- WTe2, sheet: PBE0@PBE VBM depth below vacuum 5.23 eV
- HfZr3Se8 (P-3m1), +1.6% biaxial strain in the (0001) plane: PET-OMat-S+D3(BJ) (machine-learned potential) (remark: without LO-TO splitting) highest phonon wavenumber at q = 0 (without LO–TO splitting) 246 1/cm
- AgCuCd2 (P4/mmm): PBE+D3 theoretical bandgap energy 0.00 eV
- PbK₂SiTe₄ (C2/m), (001) plane strained biaxially by +0.75%: MACE-MPA-0 (machine-learned potential) atomic volume 34.4 Å^3/atom
- Al₃Co₂Mn₃ (P6̄m2): DFT-PBE formation energy -0.21 eV atom⁻¹
- PbSe, isolated sheet, in-plane uniaxial ε = +0.5%, ⊥ shortest lattice translation: DFT-PBEsol lowest optical phonon frequency at Γ (imaginary shown as negative) 35.64 1/cm
- Ag₃Ca₃AsP₂ (P6̄): PET-OMAD-S (machine-learned potential) atomic volume 19.6 Å^3/atom
- Hg4Zn4S5Se3 (Cm), +2% uniaxial strain along [100]: DFT-PBEsol distance from mercury to the furthest atom in its first coordination sphere 2.650 Å, average transverse strain -0.701 %
- ZrCs₂F₄I₂ (P4/mmm): PET-MAD-S 1.6 (machine-learned potential) c11 54.45 GPa, c12 26.80 GPa, c13 8.82 GPa, c33 25.58 GPa, c44 11.21 GPa
- delta-TiH₂: DFT-PBEsol atomic volume 7.0 Å^3/atom [expt.: volume = 7.25 Å³/atom (diffraction)]
- MoV3O8 (Cm), at 12 GPa: DFT-r2SCAN distance from molybdenum to the furthest atom in its first coordination sphere 2.141 Å, volume change -5.510 %
- zinc-blende InSb (F-43m): DFT-PBEsol empirical-model Hv 3.145 GPa, polycrystalline P-wave velocity 3.533 km s⁻¹, shear sound speed (polycrystalline) 1.913 km s⁻¹, θ_D from elastic constants 195.2 K [expt.: Knoop hardness = 2.2 GPa, longitudinal speed of sound = 3.59 km/s (293 K), transverse speed of sound = 1.91 km/s (293 K), Debye temperature = 200 K (calorimetric, limit at 0 K)]
- Sn5ZnSSe5 (Pm): PET-OMat-S (machine-learned potential) B_0 19 GPa
- InAgCs₂Cl₆ double perovskite (Fm3̄m), [111] axis strained uniaxially by -2%: DFT-PBEsol electron effective mass m* 0.26 m_0
- cubic perovskite TiBaO₃, (001) plane strained biaxially by -3%: DFT-PBEsol atomic volume 12.1 Å^3/atom [expt.: unstrained TiBaO3 (Pm-3m): volume = 12.86 Å³/atom (diffraction)]
- GaIn₂LuO₆ (P6̄m2): MACE-MPA-0 (machine-learned potential) B_0 153 GPa
- GeSi₇ (Pm), [001] axis strained uniaxially by -1.2%: DFT-r2SCAN atomic volume 20.2 Å^3/atom
- LiCl (Pm3̄m): GW (G0W0@PBE) theoretical min. direct gap 7.355 eV [expt.: LiCl (rock salt, Fm-3m): band gap = 9.4 eV (mostly low-temperature values)]
- NbScPb₂O₆ (P4/mmm): DFT-PBEsol theoretical density 8.135 g cm⁻³, average nearest-neighbor distance ⟨d_NN⟩ 2.133 Å, lattice parameter a 4.037 Å, lattice parameter c 8.118 Å, average distance from the Pb site to its 12 nearest neighbors 2.869 Å
- antifluorite SnMg₂, +4.5% [001]/[110] shear strain: DFT-PBE theoretical bandgap energy 0.00 eV [expt.: unstrained SnMg2 (antifluorite, Fm-3m): band gap = 0.21 eV (298 K)]
- CdZn2Sn (F-43m): MACE-MPA-0 (machine-learned potential) atomic volume 21.5 Å^3/atom
- Ni₃CdO₄ (P1): PBE+U lattice parameter a 5.673 Å, unit cell dimension b 5.673 Å, lattice parameter c 5.710 Å
- HfOSe (F4̄3m): MACE-MPA-0 (machine-learned potential) atomic volume 17.6 Å^3/atom
- trigonal Te, (0001) in-plane biaxial strain of +3.6%, no out-of-plane cell relaxation: DFT (LDA) (remark: without LO-TO splitting) highest phonon wavenumber at q = 0 (without LO–TO splitting) 127 1/cm [expt.: unstrained Te (P3221): highest zone-centre phonon = 142 cm⁻¹ (Raman)]